Simulation summary

Crystal	Space group	System	Functional	Remark	Result	experimental value
PbH4	Cmcm	-	DFT-PBEsol	-	formation enthalpy 0.15 eV/atom	-
Ag5PS4I2	Amm2	-1% biaxial strain in the (001) plane	DFT-PBE	-	theoretical lowest direct bandgap 1.390 eV	-
LaMgBiSb	P4/nmm	-	DFT-PBE	-	volume per atom 29.3 Å³/atom	-
LaLuO3	R-3c	at 4 GPa	PET-MAD-S 1.6 (machine-learned potential)	-	volume per atom 14.1 Å³/atom	-
ordered Ge0.75Si0.25O2	Imm2	-	SevenNet-0 (machine-learned potential)	-	E − E(Cmmm ordering) 3.883 meV/atom	-
cubic BAs	F-43m	-	WC	-	volume per atom 13.7 Å³/atom	volume = 13.63 Å³/atom (diffraction)
Ba2BiTaS6	Fm-3m	external pressure of 2 GPa	PET-OMat-S (machine-learned potential)	-	volume per atom 26.3 Å³/atom	-
Tl2CO3	C2/m	-	DFT-PBEsol	-	volume per atom 16.9 Å³/atom	-
ReGe2	C2/m	-	PET-MAD-S 1.6 (machine-learned potential)	-	G_Hill 83.92 GPa; VRH-averaged elastic modulus E 208.9 GPa; Poisson's ratio νH in the Hill approximation 0.245; speed of sound (longitudinal, polycrystalline) 4.683 km/s; shear sound speed (polycrystalline) 2.723 km/s; Debye temperature from elastic constants 355.4 K	-
Sb2Te3	Pnma	-	SevenNet-l3i5+D3(BJ) (machine-learned potential)	-	formation enthalpy -0.09 eV/atom	Sb2Te3 (rhombohedral, R-3m): formation enthalpy = -56.5 kJ/mol (298 K)
Ga2AlN3	Immm	uniaxial strain ε = +1% along [001]	DFT (r2SCAN)	-	electron effective mass m* 0.30 m₀	-
Au3Cu5O4	C2	-	PBEsol+D3(BJ)	-	theoretical E_gap 0.26 eV	-
VWGe2Si2	P4/mmm	(001) biaxial strain, ε = +1%	DFT (LDA)	-	near-Fermi-level density of states (DOS, window half-width ≈ 0.2 eV) 0.358 states/eV per atom	-
Au2S	Pn-3m	-	DFT-PBEsol	-	crystallographic density Dx 9.642 g/cc	density = 11 g/cm³ (cubic, 298 K)
In3GaSe3S	P3m1	(0001) biaxial strain, ε = -1.5%	PBE+D3(BJ)	without LO-TO splitting	highest-frequency Γ mode without LO–TO splitting 284 cm⁻¹	-
SnGe3Si8	P3m1	(0001) biaxial strain, ε = -1.2%	PBE+rVV10L	-	theoretical E_gap 0.00 eV	-
PbSnS2	R-3m	-	DFT (LDA)	-	volume per atom 23.8 Å³/atom	-
LiNbO3	R3m	-	MACE-MPA-0 (machine-learned potential)	-	volume per atom 13.1 Å³/atom	LiNbO3 (R3c): volume = 10.62 Å³/atom (300 K, diffraction)
AlScO3	Pm-3m	-	MACE-MPA-0 (machine-learned potential)	-	formation enthalpy -3.00 eV/atom	-
PbSi4C2Ge3	R3m	(0001) in-plane biaxial strain of +2.4%, no out-of-plane cell relaxation	rev-vdW-DF2	-	theoretical E_gap 0.00 eV	-
GeSi2O6	C222	external pressure of 2 GPa	DFT-PBE	-	volume per atom 14.6 Å³/atom	-
HfZrW2Mo2	Imm2	external pressure of 6 GPa	DFT (r2SCAN)	-	a-axis length 5.298 angstrom; lattice parameter b 5.347 angstrom; lattice parameter c 7.526 angstrom; crystallographic density Dx 12.92 g/cc; ⟨dNN⟩ 2.807 angstrom; minimum distance from W to its nearest neighbors 2.661 angstrom	-
FeSbO4	F222	-	DFT (r2SCAN)	-	volume per atom 12.3 Å³/atom	-
Na2GeO3	Cmc21	+3% biaxial strain in the (001) plane	HSE06@PBE	-	theoretical lowest direct bandgap 4.981 eV	-